Calculated properties

At the TM level, ordered Li<sub>3</sub>As<sub>0.5</sub>Sb<sub>0.5</sub> (P-6m2) shows a calculated direct band gap of 1.824 eV.

At the OFR2 level, Ag<sub>2</sub>Ga<sub>2</sub>GeO<sub>6</sub> (C2/m) (at p = 9 GPa) shows a calculated direct band gap of 1.217 eV.

According to DFT-HSE06, CaSn2O5 (Cmcm) has a calculated direct band gap of 3.356 eV.

According to DFT-r2SCAN, ordered In<sub>0.5</sub>Al<sub>0.5</sub>N (I-42d) (under uniaxial strain of -1.5% in the [001] direction) has a calculated direct band gap of 1.814 eV. Experimentally, In0.5Al0.5N (alloy, wurtzite, P63mc) has an optical gap of 2.56 eV (film, sputtered on sapphire, degenerate n-type 10^20-10^21 cm-3, Burstein-Moss shifted).

According to HSE03, CdKP (P-6m2) has a calculated direct band gap of 0.842 eV.

According to evGW0@r2SCAN, hcp Ar (P6<sub>3</sub>/mmc) has a calculated direct band gap of 14.05 eV. In the lab, Ar (solid, Fm-3m) shows a band gap of 13.85 eV (exciton series limit, solidified gas, electron energy loss).

At the r2SCAN+D3(BJ) level, BP (R-3m) shows a calculated direct band gap of 2.790 eV. In experiments on BP (F-43m), the smallest direct gap is 4.25 eV (film, photo- and electroreflectance).

According to DFT-HSE06, AsBa<sub>2</sub>LaO<sub>6</sub> (Fm-3m) has a calculated direct band gap of 5.680 eV.

At the PBEsol+D3(BJ) level, Hg<sub>4</sub>MgS<sub>4</sub>Se (R3m) ((0001)-plane biaxial strain: -1.6%) (remark: doubtful: the gap is so narrow that the bands may be crossed or inverted) shows a calculated direct band gap of 0.051 eV.

At the vdW-DF3-opt1 level, Hf2TiSe6 (R-3) (remark: doubtful: the gap is so narrow that the bands may be crossed or inverted) shows a calculated direct band gap of 0.609 eV.

According to AM05, C<sub>2</sub>HfSi (P6<sub>3</sub>mc) (at the lattice parameters of TiSiC<sub>2</sub>) has a calculated direct band gap of 0.791 eV.

At the GW (G0W0 from r2SCAN) level, thortveitite-type In<sub>2</sub>O<sub>7</sub>Si<sub>2</sub> (under uniaxial strain of -0.8% in the [010] direction) shows a calculated direct band gap of 5.376 eV.

At the LDA+U level, CdMg<sub>2</sub>O<sub>4</sub>Zn (R-3m) (under uniaxial strain of +2% in the [0001] direction) shows a calculated direct band gap of 1.842 eV.

According to DD-RSH-CAM, GaAlN2 (Pmc21) (-1% biaxial strain in the (001) plane) has a calculated direct band gap of 5.072 eV.

At the LDA (VWN) level, B20 GeRu (P2<sub>1</sub>3) (remark: doubtful: the gap is so narrow that the bands may be crossed or inverted) shows a calculated direct band gap of 0.233 eV. Measurements on it find a band gap of 0.15 eV (B20 cubic, ceramic, electrical resistivity).

At the DFT-r2SCAN level, Hf<sub>2</sub>N<sub>2</sub>Se (P6<sub>3</sub>/mmc) shows a calculated direct band gap of 2.200 eV.

According to GW (G0W0 from r2SCAN), Cs2Li4PSb (Pmm2) has a calculated direct band gap of 1.730 eV.

At the DFT-HSE06 level, HgSSeZn (R3m) ((0001)-plane biaxial strain: -0.5%) shows a calculated direct band gap of 0.657 eV.

At the r2SCAN+rVV10 level, PtS<sub>3</sub>Si (C2/m) shows a calculated direct band gap of 2.024 eV.

At the SOGGA level, MgLa2TiO6 (P21/c) shows a calculated direct band gap of 3.269 eV.

According to DFT-r2SCAN, HgMoO<sub>6</sub>Sr<sub>2</sub> (I4/m) has a calculated direct band gap of 1.826 eV.

At the WC level, CGaLi (F-43m) (at the lattice parameters of LiAlC) shows a calculated direct band gap of 2.021 eV.

According to HSE12, tetragonal S<sub>2</sub>Si (+3.38% shear, axes [110] and [001]) has a calculated direct band gap of 4.636 eV.

At the GW (G0W0 from HSE06) level, AsB<sub>2</sub>Sb (P-4m2) (+3% shear, axes [100] and [001]) shows a calculated direct band gap of 1.536 eV.